DFT results

DD-r²SCANH with spin-orbit coupling gives Zn3In2S6 (P3m1) (on the r2SCAN+rVV10 structure) a calculated VBM–CBM gap of 0.97 eV. When it is measured, the band gap is 2.8 eV (optical absorption).
G₀W₀@PBE predicts that Sr2ZnSn2OS6 (P-421m) (on the r2SCAN structure) has a calculated VBM–CBM gap of 3.50 eV. In the lab, it shows a band gap of 3.52 eV.
B3LYP gives Bi2O2Se (I4/mmm) (on the r2SCAN structure) a calculated VBM–CBM gap of 1.52 eV.
DFT (PBEsol) predicts that NiWO$_{4}$ (P2/c) has a calculated VBM–CBM gap of 0.94 eV. When it is measured, the band gap is 3.0 eV (monoclinic wolframite, powder, 300 K, optical absorption).
r²SCANh gives LiZnP (F-43m) a calculated VBM–CBM gap of 2.03 eV. Experimentally, it has a band gap of 2.04 eV (direct).
r²SCAN-L gives HgF (I4/mmm) a calculated VBM–CBM gap of 1.67 eV.
HSE06+D3 predicts that PbB$_{4}$O$_{7}$ (Pmn2$_{1}$) has a calculated VBM–CBM gap of 5.65 eV.
G₀W₀@HSE06 gives 2H-SnS$_{2}$ (P-3m1) (after r2SCAN+rVV10 structural relaxation) a calculated VBM–CBM gap of 2.78 eV. When SnS2 (P-3m1) is measured, the band gap is 2.22 eV (CdI2 type, single crystal, 300 K, indirect, allowed transitions, optical absorption).
r²SCAN's gap plus its shift to 300 K, by r²SCAN's harmonic phonons, and in part a learned potential's expansion of a structure that it relaxed and DFT didn't predicts that half-Heusler HoNiSb (at the r²SCAN equilibrium geometry) (remark: 4f levels left out) has a calculated VBM–CBM gap of 0.32 eV. Experimentally, HoNiSb (F-43m) has a band gap of 0.15 eV (thermal activation gap).
HSE06+D3 predicts that BaHgS$_{2}$ (Pmc2$_{1}$) has a calculated VBM–CBM gap of 2.04 eV.
vdW-DF3-opt2 predicts that K$_{4}$Nb$_{6}$O$_{17}$ (Pna2$_{1}$) has a calculated VBM–CBM gap of 2.86 eV. When it is measured, the band gap is 3.4 eV (layered structure).
hybrid DFT (HSE06) predicts that perovskite BaZrS$_{3}$ (Pnma) has a calculated VBM–CBM gap of 1.79 eV. Experiment gives it a band gap of 1.92 eV (single crystal, 295 K, band-to-band photoluminescence).
hybrid DFT (HSE06) gives Ga$_{4}$SnS$_{7}$ (Pc) a calculated VBM–CBM gap of 3.19 eV. In experiments on it, the band gap is 3.1 eV.
SCAN gives tetragonal NaBH$_{4}$ (P4$_{2}$/nmc) a calculated VBM–CBM gap of 6.78 eV.
B3LYP gives Sr2PbO4-type Cd$_{2}$SnO$_{4}$ a calculated VBM–CBM gap of 2.23 eV.
CAM-B3LYP gives spinel HgCr$_{2}$S$_{4}$ (at the r²SCAN equilibrium geometry) a calculated VBM–CBM gap of 3.58 eV. In experiments on it, the optical gap is 1.4 eV (optical absorption edge).